formula & space group & system & theory & result & observed \\
\hline
ordered In$_{0.2}$Ga$_{0.8}$As & I$\bar{4}$m2 & - & SOGGA11-X & calculated E$_g$^dir 2.465 eV & In0.2Ga0.8As (alloy, F-43m): band gap 1.13 eV (film, 300 K, direct, epitaxial single crystal on (100) GaAs, n = 1e17 to 1e18 cm-3, electroreflectance) \\
Cd$_2$Mg$_2$CsP$_3$ & P4mm & in the CsMg$_2$Cd$_2$As$_3$ lattice & HSE & calculated E$_g$^dir 1.821 eV & - \\
InSc$_2$N$_3$ & Immm & under an applied pressure of 15 GPa & B3PW91 & calculated E$_g$^dir 3.223 eV & - \\
alpha-cristobalite germanium oxide & - & +3% biaxial strain in (110), no Poisson relaxation & PBE0 & calculated E$_g$^dir 6.186 eV & unstrained GeO2 (rutile, P42/mnm): optical gap 5.35 eV (direct-allowed transition) \\
CdBaO$_2$ & P3$_1$21 & - & PBEsol0+SOC & calculated E$_g$^dir 3.727 eV; shear modulus (VRH average) 20.10 GPa; E$_{VRH}$ 55.77 GPa; elastic stiffness c11 117.1 GPa; elastic stiffness c12 81.57 GPa; elastic stiffness c13 61.61 GPa & - \\
SrBa$_2$Cl$_6$ & P$\bar{6}$2m & - & B3LYP & calculated E$_g$^dir 6.106 eV & - \\
Au$_2$RbCsTe$_2$Se$_4$ & C2 & -0.5% [100] uniaxial strain & rev-vdW-DF2 & calculated E$_g$^dir 1.217 eV & - \\
Ti$_2$CdZnMg$_2$O$_8$ & Imm2 & - & HSE & calculated E$_g$^dir 3.964 eV & - \\
Li2SiSe3 & Imm2 & - & r²SCAN & calculated E$_g$^dir 1.292 eV & - \\
RhCdTlF$_6$ & P312 & - & HSE & calculated E$_g$^dir 4.354 eV & - \\
zinc-blende CdS & F-43m & - & DFT-LDA & calculated E$_g$^dir 0.792 eV & band gap 2.4 eV (zincblende, 300 K, direct) \\
PbTiSr$_2$O$_6$ & Fm$\bar{3}$m & in the Ba$_2$TiPbO$_6$ lattice & HISS & calculated E$_g$^dir 3.703 eV & - \\
tetradymite Bi$_2$Te$_2$S & - & strained +1.12% in shear between [1$\bar{1}$00] and [0001] & HSE & calculated E$_g$^dir 0.743 eV & unstrained Bi2Te2S (R-3m): band gap 0.22 eV (polycrystal, from the Seebeck coefficient against temperature) \\
InSc$_2$Y$_2$N$_5$ & Immm & - & DFT-LDA & calculated E$_g$^dir 0.587 eV & - \\
ordered Ba$_{0.5}$Sr$_{0.5}$Te & P4/mmm & - & DD-r2SCANH & calculated E$_g$^dir 2.855 eV & - \\
SnGeO4 & I-4m2 & -2.4% biaxial strain in the (001) plane & r²SCAN & calculated E$_g$^dir 2.711 eV & - \\